With DFT (r2SCAN), we obtain for CaSb (Fm3̄m) an average volume per atom of 33 A^3/atom.
With DFT (r2SCAN), we obtain for AuCu3-type YSn₃ (Pm3̄m) an average volume per atom of 26 A^3/atom.
With DFT (r2SCAN), we obtain for SrYSi4N7 (P63mc) an average volume per atom of 12 A^3/atom. In experiments on it, the volume is 11.57 Å³/atom (diffraction).
Calculations on Na₃MgHP₂O₈ (P1̄) with r²SCAN+rVV10 yield an average volume per atom of 11 A^3/atom. In the lab, it shows a volume of 10.91 Å³/atom (293 K, diffraction).